Simulation summary

* Zr$_2$TiSe$_3$Te$_3$ (P3m1): HSE06 density of states within about 0.2 eV of the Fermi energy 0.211 states/eV per atom
* cubic LaAlO3 (Pm-3m), -1% biaxial strain in the (001) plane: PBEsol+D3(BJ) volume 10.4 Å3/atom [lab value: unstrained LaAlO3 (Pm-3m): volume = 11.11 Å³/atom (diffraction)]
* ZnW$_2$C (R-3m): SevenNet-0 (machine-learned potential) (remark: doubtful: it relaxed to a cell whose proportions differ from the given one's by over 8%) incompressibility 264 GPa
* PtNi$_2$Ti (P4/mmm), under biaxial strain of +1.5% in the (001) plane: EAM (force field) (remark: doubtful: it relaxed to a cell whose proportions differ from the given one's by over 8%) energy difference ΔE with respect to the unstrained lattice 1.504 meV atom⁻¹, mean in-plane stress (negative in compression) 1.154 GPa
* MoRuCoAl (Pmmm): PBEsol+DMFT maximum PM-phase persistent d-shell moment 0.791 Bohr magnetons, maximum instantaneous local moment of a d shell 1.772 Bohr magnetons, mass enhancement factor 2.021
* H4CoO2F2 (C2/m): vdW-DF volume 9.0 Å3/atom
* SnMgCu$_2$S$_3$Se (Cc): r²SCAN mean distance between the magnesium site and the 4 closest atoms 2.487 Å
* SmSF (P4/nmm), under 12 GPa: PBEsol lattice parameter along the a axis 3.723 Å, lattice parameter c 6.612 Å, density ρ 7.301 g/cc, mean nearest-neighbour (NN) spacing 2.511 Å, distance from samarium to the closest atom in its first coordination shell 2.399 Å, longest Sm–neighbour distance in the first coordination sphere 2.399 Å [lab value: SmSF (P4/nmm) at ambient pressure: a = 3.872, c = 6.875 Å (diffraction); SmSF (tetragonal PbFCl type, P4/nmm) at ambient pressure: density = 6.49 g/cm³ (X-ray density)]
* BiCsSSe (R3m): HSE06 lattice parameter along the a axis 4.258 Å, lattice parameter c 24.67 Å, density ρ 5.825 g/cc, mean nearest-neighbour (NN) spacing 3.046 Å, distance from cesium to the closest atom in its first coordination shell 3.472 Å, longest Cs–neighbour distance in the first coordination sphere 3.606 Å
* NiMnSb$_2$ (P-3m1): PBEsol (remark: not the ground state) computed VBM–CBM gap 0.00 eV
* TlAg$_2$RbSe$_2$ (C2/m): HSE06 ΔE relative to the P-3m1 ordered structure (25% unlike pairs) 6.667 meV atom⁻¹
* Al$_5$Cu$_2$AgNi$_2$ (C2/m), under biaxial strain of -2.4% in the (010) plane: r²SCAN lattice parameter along the a axis 11.81 Å, b lattice parameter 4.098 Å, lattice parameter c 6.650 Å, density ρ 5.999 g/cc, mean nearest-neighbour (NN) spacing 2.406 Å, distance from nickel to the closest atom in its first coordination shell 2.333 Å
* rhombohedral AlBiO$_3$, +1% biaxial strain parallel to (11-20), zero out-of-plane strain: HSE06 computed VBM–CBM gap 4.25 eV
* CsBr$_3$ (R-3m): HSE06 computed direct band gap 3.743 eV, hole effective mass m$_h$* harmonically averaged over directions 1.989 m_0
* CoFePI, 2D slab, biaxially strained in plane by +3%: optB88-vdW (remark: doubtful) energy difference ΔE with respect to the unstrained lattice 16.09 meV atom⁻¹, mean in-plane 2D stress (positive = tensile) 2.189 N/m
* Al$_2$MoSbO$_8$ (Cmmm): PBEsol (remark: not the ground state) net magnetic moment μ 0.08 μB per atom
* NiPdTi$_2$Si$_4$ (Pm), -3.6% [010] uniaxial strain: BEEF-vdW computed VBM–CBM gap 0.00 eV
* hcp Cd, under 1.5 GPa: PBEsol (remark: without LO-TO splitting) highest optical phonon frequency at Γ 125 cm^-1
* C$_4$H$_{10}$N$_4$O$_2$ (P-1), under 4 GPa: r2SCAN+D3(BJ) (remark: doubtful: the cell isn't fully relaxed) volume 7.0 Å3/atom [lab value: C4H10N4O2 (P-1) at ambient pressure: volume = 8.77 Å³/atom (295 K, diffraction)]
* ZnCd$_2$MgTe$_4$ (R3m), -2.25% biaxial strain parallel to (0001), zero out-of-plane strain: HSE06 computed direct band gap 1.837 eV
* ZrMgTe$_2$ (P6$_3$/mmc), under 1 GPa: TM volume 24.3 Å3/atom
* Al4SnC2Se (P-6m2), on the lattice of Sc4SnC2Se: LDA density of states within about 0.2 eV of the Fermi energy 0.197 states/eV per atom
* Mg4Hf4Cu3AgZn4 (P-43m): rMS-RPBEl (remark: doubtful) density of states within about 0.4 eV of the Fermi energy 0.368 states/eV per atom
* Li2CdSiS2Te2 (C2): PBEsol formation enthalpy -0.72 eV per atom